NaAlGa [P4/nmm]
functional: GGA-PBEsol
E_f: -0.1 eV per atom

NbMo3S8 [Pmm2], -1.2% biaxial strain in the (010) plane
functional: GFN1-xTB (tight binding)
remark: doubtful: it relaxed to a cell whose proportions differ from the given one's by over 8%
volume: 17 Å^3/atom

L12 Pt₃Fe
functional: GGA-PBE
remark: not the ground state
wavenumber of the lowest-lying optical phonon at the Brillouin zone centre (negative if imaginary): 102.2 cm⁻¹

ordered W₀.₅Mo₀.₅Se₂ [P3̄m1, #164], +1.5% biaxial strain in the (0001) plane
functional: GGA-PBE
computed bandgap: 0.7 eV
measured: W0.5Mo0.5Se2 (monolayer, P63/mmc): optical gap 1.65 eV (monolayer, 12 K, photoluminescence)

galena (lead(II) sulfide) [Fm3̄m, #225], +0.5% biaxial strain in the (001) plane
functional: PET-OMat-S (machine-learned potential)
remark: without LO-TO splitting
top zone-centre optical mode: 44 cm⁻¹
measured: unstrained PbS (Fm-3m): highest zone-centre phonon 65 cm⁻¹ (at 300 K)

In₂O₂ClBr [Pmm2, #25], +0.75% shear strain between [100] and [001]
functional: r2SCAN+rVV10
computed bandgap: 2.6 eV

CdHg₂Te₃ [C2, #5], -1.5% uniaxial strain along [100]
functional: DFT-LDA
remark: doubtful: it relaxed to a cell whose proportions differ from the given one's by over 8%
volume: 29 Å^3/atom

ordered Cd₀.₅Hg₀.₅S [P4̄m2, #115], -1% uniaxial strain along [110]
functional: Stillinger-Weber (force field)
elastic strain energy: 0.534 meV/atom
σ_uniaxial (tensile > 0): -0.681 GPa

MoSn₃S₈ [R3̄m, #166]
functional: PET-MAD-S 1.6 (machine-learned potential)
remark: without LO-TO splitting
top zone-centre optical mode: 338 cm⁻¹

ordered WS₁.₅Se₀.₅ [P2₁/m, #11]
functional: DFT-LDA
remark: doubtful: it includes the strain energy of another functional's geometry
E − E(Pmm2 ordering): -0.736 meV/atom

TaTi2Al6 [C222]
functional: GGA-PBEsol
volume: 17 Å^3/atom

TiNbB₄ [P6/mmm, #191]
functional: DFT-LDA
E_f: -1.0 eV per atom

Ti3VO6 [Pm], -1% uniaxial strain along [010]
functional: GGA-PBEsol
magnetization M: 0.0 μB/atom

MgAgZnSn [F4̄3m, #216]
functional: revPBE+D3(BJ)
average DOS within approximately ±0.2 eV of the Fermi level: 0.455 states/eV per atom
mean magnitude of the group velocity on the Fermi surface: 10.45 10⁵ m/s

TaWCN [Pmm2, #25]
functional: MACE-MPA-0 (machine-learned potential)
remark: without LO-TO splitting
top zone-centre optical mode: 446 cm⁻¹

Ga3AlNAs3 [Cm]
functional: PBE+D3(BJ)
computed bandgap: 0.0 eV

SrRuO3 [I4/mcm], +1% biaxial strain in the (001) plane
functional: GGA-PBEsol
out-of-plane strain ε⊥ for the (001) orientation: -0.842 %

Co₂PtNi [Pmmm, #47]
functional: SevenNet-0 (machine-learned potential)
remark: without LO-TO splitting
top zone-centre optical mode: 254 cm⁻¹

ordered W₀.₅Mo₀.₅S₂, 2D slab
functional: PET-OMAD-S (machine-learned potential)
E_f: -0.9 eV per atom

Y2O3 [P21/m]
functional: GGA-PBEsol
direction-averaged hole mass mh (harmonic mean): 1.167 m_e

SrBaTi₂O₆ [P4/mmm, #123], +1% biaxial strain in the (001) plane
functional: r2SCAN+D3(BJ)
remark: doubtful
direction-averaged hole mass mh (harmonic mean): 1.200 m_e

CrMoO₆ [P4/mmm, #123]
functional: MACE-MPA-0 (machine-learned potential)
elastic stiffness c44: 47.70 GPa

Sc2AlN3 [P-3m1]
functional: GGA-PBEsol
remark: without LO-TO splitting
top zone-centre optical mode: 699 cm⁻¹

Al3InN4 [P-43m], at 3 GPa
functional: GGA-PBE
remark: without LO-TO splitting
top zone-centre optical mode: 677 cm⁻¹

Ga2PBr [P-6m2]
functional: HSE06@PBE
computed bandgap: 1.4 eV

Cd₂ZnSe₃ [P3m1, #156], +0.75% biaxial strain in the (11-20) plane
functional: Stillinger-Weber (force field)
elastic strain energy: 0.993 meV/atom
mean in-plane normal stress in the tension-positive convention: 0.819 GPa

spinel zinc silicate, on the lattice of Ni2SiO4
functional: GGA-PBEsol
mean nearest-neighbour distance: 1.766 Å
⟨dNN⟩ (Zn site, 6-fold coordination): 2.057 Å

Ta₃Ru₂ [P4/mmm, #123], -1% biaxial strain in the (100) plane
functional: GGA-PBEsol
volume: 16 Å^3/atom

SbNbAs₂F₂ [P6̄m2, #187]
functional: PBE+D3(BJ)
density ρ: 6.327 g cm⁻³
mean nearest-neighbour distance: 2.581 Å
lattice parameter a: 3.072 Å
c-axis length: 12.93 Å
⟨dNN⟩ (F site, 3-fold coordination): 2.434 Å

rhombohedral Bi2Se3 [R-3m], +0.8% biaxial strain in the (0001) plane
functional: PBE+D3(BJ)
remark: doubtful: the gap is so narrow that the bands may be crossed or inverted
computed bandgap: 0.1 eV
measured: unstrained Bi2Se3 (R-3m): band gap 0.3 eV (298 K)

GeBi₄Te₇ [P3̄m1, #164], -1% uniaxial strain along [0001]
functional: rev-vdW-DF2
average lateral strain: 0.263 %

InB₃N₄ [Pmm2, #25]
functional: DFT-LDA
volume: 11 Å^3/atom